DFT results

[MACE-MPA-0 (machine-learned potential)] D03 Fe3Ge, +2% biaxial strain in the (110) plane: volume = 12.3 Å³ per atom; vs experimental value: unstrained Fe3Ge (P63/mmc): volume 12.21 Å³/atom (diffraction)